Simulation summary

In experiments on ZrO2 (tetragonal, P42/nmc), the smallest direct gap is 5.87 eV (film, nanostructure, 5 nm layers in Al2O3 nanolaminate, Al2O3 absorption subtracted, optical transmission and reflection).
Q: What does GW (G0W0@PBEsol) give for t-ZrO2 (+3% biaxial strain in the (001) plane)?
A: The theoretical smallest direct gap is 5.055 eV.

Q: What does LDA give for Hf1 Nb1 O6 Sr2 [P4/mmm] (+1.5% uniaxial strain along [110])?
A: The avg. transverse strain ε_T is -0.277 %.

Q: What does LAK give for C1 O4 Si1 [F-43m]?
A: The V/N is 13.2 Å^3/atom.

Q: What does HSE06@PBE give for Al2 La1 Lu1 O6 [I-42m] (+1.2% uniaxial strain along [001])?
A: The theoretical smallest direct gap is 5.511 eV.

Q: What does PBE give for VMn2BAs [Cmcm]?
A: The maximum local spin moment is 2.240 μB.

In experiments on C1 O2 (Pa-3) at ambient pressure, the volume is 14.82 Å³/atom (150 K, diffraction).
Q: What does PET-OMAD-S+D3(BJ) (machine-learned potential) give for C1 O2 [P6222] (at 9 GPa)?
A: The V/N is 7.8 Å^3/atom.

Task: estimate the LDA result for CaYAlO4 [I4mm] (remark: doubtful: it includes the strain energy of another functional's geometry).
Answer: E_form -3.58 eV atom⁻¹

Q: What does r2SCAN give for La1 O6 Sc2 Y1 [P-3m1]?
A: The lattice parameter a is 3.665 Å, the lattice constant c is 12.32 Å, the mass density is 4.793 g cm⁻³, the average distance from each atom to its closest neighbor is 2.118 Å, the min. Y–1NN distance is 2.320 Å and the distance from Y to its farthest first-shell neighbor is 2.320 Å.

Measurements on unstrained CaTiO3 (orthorhombic perovskite, Pnma) find a smallest direct gap of 3.5 eV (Gamma-Gamma, approximate).
Task: estimate the PBE result for CaTiO3 [Pm-3m] (on the lattice of PbTiO3).
Answer: theoretical smallest direct gap 2.298 eV

Task: estimate the rev-vdW-DF2 result for Ga2SeS [P-3m1] (P-3m1 order with 0% unlike pairs).
Answer: theoretical band-gap energy 1.00 eV

Task: estimate the PW91 result for La2Pt3Pd3 [P-4m2] (+2% biaxial strain in the (100) plane) (remark: doubtful).
Answer: density of states within about 0.2 eV of the Fermi energy 0.443 states/eV per atom

When O3 Pb1 Ti1 (P4mm) is measured, the volume is 12.68 Å³/atom (298 K, diffraction).
Task: estimate the PBEsol+U result for O3 Pb1 Ti1 [Amm2].
Answer: V/N 12.3 Å^3/atom

Task: estimate the PBE result for Ca1 Co2 O4 [P-1] (on the lattice of CaMn2O4).
Answer: average distance from each atom to its closest neighbor 1.927 Å and mean Co-site bond distance (CN = 4) 1.867 Å

Task: estimate the PBE result for O5 Rb2 Sn2 [P4/mmm] (+1.2% uniaxial strain along [100]).
Answer: V/N 16.9 Å^3/atom

Task: estimate the PBE result for Ca1 O2 S1 Ti1 [P3m1].
Answer: Debye temperature from elastic constants 482.2 K

Task: estimate the SCAN result for TlAlBi2 [P4/mmm].
Answer: density of states within about 0.2 eV of the Fermi energy 0.462 states/eV per atom

Q: What does PET-OMAD-S (machine-learned potential) give for C1 Hf2 P1 [R-3m]?
A: The E_form is -1.16 eV atom⁻¹.

Task: estimate the PW91 result for C1 Te1 Zn3 [Pmmm].
Answer: density of states within about 0.2 eV of the Fermi energy 0.205 states/eV per atom

Task: estimate the rigid-ion Morse (force field) result for rutile SnO2 [P42/mnm] (-3% uniaxial strain along [001]).
Answer: energy relative to the unstrained structure 12.44 meV atom⁻¹ and uniaxial stress σ (positive in tension) -11.19 GPa

Task: estimate the HSE06@PBE result for N2 Sr2 Zn1 [I4/mmm] (-2% biaxial strain in the (100) plane).
Answer: theoretical band-gap energy 1.79 eV

Q: What does SevenNet-0 (machine-learned potential) give for Al1 In5 Sb6 [Cm]?
A: The Debye temperature from elastic constants is 159.5 K.

Task: estimate the PBEsol result for ordered Zr0.75Ti0.25S2 [Amm2].
Answer: E_form -1.37 eV atom⁻¹

Task: estimate the PET-MAD-S 1.6 (machine-learned potential) result for Cl6 Na2 Sn1 [Fm-3m].
Answer: V/N 26.2 Å^3/atom

Q: What does MACE-MPA-0 (machine-learned potential) give for Al3V3As8 [P-6]?
A: The E_form is 0.03 eV atom⁻¹.

Task: estimate the rev-vdW-DF2 result for P4S5 [P21/m] (remark: doubtful).
Answer: average electron effective mass 0.80 mₑ

Q: What does SCAN give for C1 Hf4 N3 [Pm-3m]?
A: The density of states within about 0.2 eV of the Fermi energy is 0.256 states/eV per atom.

As measured, BaCdPF (P4/nmm) has a = 4.33 Å (powder).
Task: estimate the PBEsol result for BaCdPF [P4/nmm].
Answer: lattice parameter a 4.297 Å, lattice constant c 9.359 Å, mass density 5.760 g cm⁻³ and average distance from each atom to its closest neighbor 2.652 Å

Q: What does r2SCAN give for CsCl-type ZrRu (at 2 GPa)?
A: The density of states within about 0.2 eV of the Fermi energy is 0.253 states/eV per atom.

Q: What does PBEsol give for PdNi3 [Cmmm] (remark: without LO-TO splitting)?
A: The ω_max(Γ) is 300 cm^-1.

Q: What does PBE give for B2 Cr1 Mg2 Ni5 [P4/mbm]?
A: The lattice parameter a is 8.742 Å and the lattice constant c is 2.930 Å.

Task: estimate the LDA result for ordered W0.5Mo0.5O3 [P4/mmm] (at 2.5 GPa).
Answer: density of states within about 0.2 eV of the Fermi energy 0.147 states/eV per atom

Q: What does PET-OMat-S (machine-learned potential) give for C2 Mo1 Si1 [P3m1]?
A: The B_0 is 205 GPa.